Simulation summary

tetragonal Mg2HgSSe2 [I-4m2], on the lattice of Cd2HgSSe2
functional: HSE06@PBE
theoretical VBM–CBM gap: 1.80 eV

tetragonal Pb2SnSe3 [I4/mmm]
functional: HSE
remark: doubtful: the step to a band edge, which was taken from another method's bands, may not hold here
theoretical VBM–CBM gap: 0.00 eV
observed: Pb2SnSe3 (alloy, Fm-3m): band gap = 0.1 eV (film, doped, 2 K, infrared Landau-level magneto-spectroscopy)